DFT results

At the r2SCAN meta-GGA level, the (20-21) surface of TbNi6Si4 (P-6m2) shows a DFT-r2SCAN adsorption energy of atomic oxygen of -1.22 eV, a DFT-r2SCAN adsorption energy of atomic carbon of 2.26 eV and an E_ads(C) − E_ads(O) (r2SCAN) of 3.48 eV.
According to r2SCAN meta-GGA, BaZnO2 (P3_121, No. 152) has a V/N of 17 Å³ per atom. Measurements on it find a volume of 16.84 Å³/atom (diffraction).
According to r2SCAN+rVV10, Zr2Zn3Al (R-3m, No. 166) has a V/N of 17 Å³ per atom.
At the r2SCAN+rVV10 level, the (110) surface of In2GeS (I-42d) shows an ionization energy of 5.0 eV.
According to r2SCAN meta-GGA, interstitial Al in Ni7Pt3 (Pmm2) has a net cell magnetic moment change ΔM for one added Al atom of -0.71 μ_B.
At the r2SCAN meta-GGA level, Ti3MoIr2 (P-3m1, No. 164) shows a ΔEf of -0.9 eV/atom.
According to r2SCAN+U, YCoB5O10 (P21/c) has a V/N of 9 Å³ per atom. In the lab, it shows a volume of 8.93 Å³/atom (diffraction).
At the r2SCAN+rVV10 level, Ba4IrO6 (R-3c, No. 167) shows a density of 7.37 g cm⁻³, a decomposition energy (negative if stable) of -12 meV atom⁻¹ and a cohesion energy of 5.51 eV/atom.
According to r2SCAN+rVV10, Rb5TlSe4 (Pmmn, No. 59) has a density of 3.70 g cm⁻³, a decomposition energy (negative if stable) of 62 meV atom⁻¹ and a cohesion energy of 2.80 eV/atom.
According to r2SCAN meta-GGA, Rb2LiPO4 (Cmc21) has a bulk modulus B0 of 40 GPa.
At the r2SCAN meta-GGA level, a neutral N vacancy in TiVN (P4/nmm) (N-rich) shows an energy of formation of 3.9 eV.
According to HSE06 hybrid DFT, BiScSe3 (Pnma) has a calculated Eg (direct) of 1.78 eV.